Calculated properties

Formula & Space group & System & Functional & Remark & Result & measured \\
\hline
Sn₂TiSiO₈ & P3m1, #156 & - & DFT-PBEsol & - & volume 24.3 Å³/atom & - \\
hafnium carbide & Fm3̄m, #225 & lattice parameters set to TiC values & DFT-PBE & - & Poisson's ratio (Hill average) 0.269; longitudinal speed of sound in a polycrystal 7.574 km/s; transverse speed of sound in a polycrystal 4.259 km/s; elastic Debye temperature 651.1 K & unstrained HfC (NaCl type, Fm-3m): Poisson's ratio 0.166 (298 K, sample density 11.94 g/cm3, not fully dense), Debye temperature 552 K (from elastic constants) \\
ZnSiN2 & R3m & at 15 GPa & DFT-HSE06 & - & calculated band gap 2.15 eV & - \\
Al₄P₂AsSb & Pmm2, #25 & - & SevenNet-l3i5 (machine-learned potential) & - & shear modulus (Hill average) 31.81 GPa; Young's modulus (Hill average) 81.94 GPa & - \\
CuNa₂Cl₃ & P3̄m1, #164 & - & optB88-vdW & doubtful & hole mass (harmonic mean over directions) 3.810 m_e & - \\
lithium gallate & P4/mmm, #123 & - & PW91 & - & mean electron mass 0.21 m_e & - \\
ordered GaP₀.₆As₀.₄ & R3m, #160 & [0001] axis strained uniaxially by -0.5% & DFT-PBEsol & - & lattice constant a 3.910 Å; lattice constant c 47.61 Å; density 4.672 g/cm³; mean distance to the nearest neighbour 2.372 Å; shortest distance from P to its first shell of neighbours 2.347 Å; longest distance from P to its first shell of neighbours 2.379 Å & - \\
AlCo₂Ti & P4/mmm, #123 & +3% equibiaxial strain in (110), other strain components zero & DFT-PBE & - & density of states within about 0.2 eV of the Fermi level 0.494 states/eV per atom; mean Fermi velocity 3.136 10⁵ m/s; spin polarisation near the Fermi level 65.54 %; largest spin moment on one atom 0.646 μB; energy relative to the unstrained cell 24.10 meV/atom; mean in-plane stress, positive in tension 10.26 GPa & unstrained AlCo2Ti (Fm-3m): ordered moment 0.35 μB (for Co) \\
NaScHf2O6 & Pmm2 & at 4.5 GPa & DFT-PBEsol & doubtful & shortest distance from Hf to its first shell of neighbours 1.960 Å & - \\
Sn₂Cu₃CdO₈ & Imm2, #44 & - & MACE-MPA-0 (machine-learned potential) & - & volume 12.7 Å³/atom & - \\
Zn5STe4 & R3m & - & Stillinger-Weber (force field) & without LO-TO splitting & top optical phonon 399 cm-1 & - \\
lautite (CuAsS) & Pnma, #62 & +2% equibiaxial strain in (001), other strain components zero & PET-OMAD-S (machine-learned potential) & - & energy relative to the unstrained cell 7.195 meV/atom; mean in-plane stress, positive in tension 2.926 GPa & - \\
In5AlN6 & Cm & +0.75% uniaxial strain along [100] & DFT (LDA) & - & energy relative to the unstrained cell 0.400 meV/atom; uniaxial stress, positive in tension 1.202 GPa & - \\
SnSiS₂Se₂ & - & two-dimensional (2D) nanosheet, biaxial strain ε∥ = +6% & DFT (LDA) & doubtful & ionization energy 6.76 eV & - \\
AlGa₂Sb₃ & P3m1, #156 & - & DFT-PBE & doubtful: the gap is so narrow that the bands may be crossed or inverted & calculated band gap 0.05 eV & - \\
AlInZn₃O₆ & R3m, #160 & -3% equibiaxial strain in (0001), other strain components zero & DFT-PBEsol & - & hole mass (harmonic mean over directions) 1.159 m_e; mean in-plane stress, positive in tension -12.77 GPa & - \\
InIr & Pm3̄m, #221 & (001) plane strained biaxially by +3% & PET-OMat-S (machine-learned potential) & - & lowest optical phonon at the zone centre (negative if imaginary) 137.6 cm⁻¹ & - \\
TiGe & F-43m & - & DFT-PBEsol & - & calculated smallest direct gap 0.152 eV & - \\
In₄Ag₃Sb & Pm, #6 & - & DFT-PBE & - & volume 24.1 Å³/atom & - \\
ZrGe3Si2N8 & Pm & - & MACE-MPA-0 (machine-learned potential) & without LO-TO splitting & top optical phonon 805 cm-1 & - \\
rock-salt SrS & Fm-3m & at 6 GPa & DFT-r2SCAN & - & mean electron mass 0.39 m_e & - \\
ZrHf₂S₂Se₄ & - & two-dimensional (2D) nanosheet, +2.25% in-plane uniaxial strain perpendicular to the shortest lattice vector & DFT (LDA) & doubtful & electron affinity 5.19 eV & - \\
HfZr2NbO8 & Pmm2 & +3.6% biaxial strain in the (001) plane, other dimensions held & WC & doubtful: the average over energy may be far from the value at the Fermi level itself, and can even change the other way & density of states within about 0.4 eV of the Fermi level 0.251 states/eV per atom & - \\
C & Fd-3m & - & r2SCAN+SOC & - & volume 5.6 Å³/atom & volume 5.67 Å³/atom (diffraction) \\